First-principles data

With PBE+D3, we obtain for NaB3O5 in P21/c, no. 14 a length of lattice vector a of 8.971 Å, a lattice parameter b of 11.114 Å, a c lattice constant of 12.156 Å and a lattice parameter β of 90.12 °.
Calculations on PbFCl-type BaClF (using the r²SCAN-relaxed structure) with AFQMC (remark: in a supercell of 6 atoms, carried to the infinite crystal by the RPA) yield a cell volume per atom of 22.9 A^3/atom. Experiment gives it a volume of 23.25 Å³/atom (diffraction).
With BLYP, we obtain for skutterudite RhAs3 a C33 of 188 GPa, a C44 of 63.2 GPa and a C66 of 63.2 GPa.
With revPBE, we obtain for MgCr2O4 in Cmcm a Cr spin moment of 2.31 Bohr magnetons. Measurements on MgCr2O4 (phase not stated) find an ordered moment of 2.63 μB (for Cr, 4.2 K).
With r2SCANh, we obtain for calcite-type FeBO3 a length of lattice vector a of 4.614 Å and a c lattice constant of 14.466 Å. Experiment gives it a = 4.626, c = 14.493 Å (rhombohedral calcite structure, single crystal).
Calculations on chalcopyrite InAgSe2 in I-42d, no. 122 with DFT (LDA) yield a theoretical band-gap energy of 0.00 eV. In the lab, it shows a band gap of 1.25 eV (chalcopyrite).
With revPBE+D3, we obtain for anatase TiO2 in I41/amd a NAC-corrected ω_max at Γ of 843 1/cm.
Calculations on lanthanum lutetium selenide (La3LuSe6) in Pnnm, no. 58 with PBE0 yield a formation energy per atom of -2.27 eV/atom.
With B3LYP, we obtain for Ruddlesden–Popper Sr3Ti2O7 in I4/mmm (on the r2SCAN structure) a theoretical band-gap energy of 3.75 eV. Measurements on it find a band gap of 3.2 eV (layered perovskite).
With BEEF-vdW, we obtain for AlB2-type NbB2 in P6/mmm, no. 191 a formation energy per atom of -0.73 eV/atom. In the lab, it shows a formation enthalpy of -247 kJ/mol (298 K, oxygen bomb calorimetry).
Calculations on CsCl-type AlFe with DFT (r2SCAN) yield a bulk elastic modulus of 109 GPa. As measured, it has a bulk modulus of 150 GPa (B2).
Calculations on GdIn3 in Pm-3m with DFT-PBEsol yield a cell volume per atom of 24.0 A^3/atom.
Calculations on alpha-V2O5 with revPBE+D3 yield a theoretical Eg (direct) of 2.14 eV. Experiment gives V2O5 (Pmmn) a smallest direct gap of 2.3 eV (powder, diffuse reflectance).
With r2SCANh, we obtain for BeAlSiO4(OH) in P21/c (remark: of the electrons alone, at long wavelengths) a refractive index (RI) of 1.64 and a birefringence magnitude of 0.0200. Measurements on it find a refractive index of 1.66 (euclase, at 589 nm, single value) and a size of the birefringence of 0.02 (euclase, at 589 nm, natural mineral).
With DFT (LDA), we obtain for perovskite MnRbF3 a static k value of 9.3. In the lab, it shows a static permittivity of 9.02 (300 K, from infrared reflection analysis, infrared reflectivity).
Calculations on cubic V4GaSe8 with DFT-PBE yield a cell volume per atom of 20.6 A^3/atom. In the lab, it shows a volume of 20.02 Å³/atom (diffraction).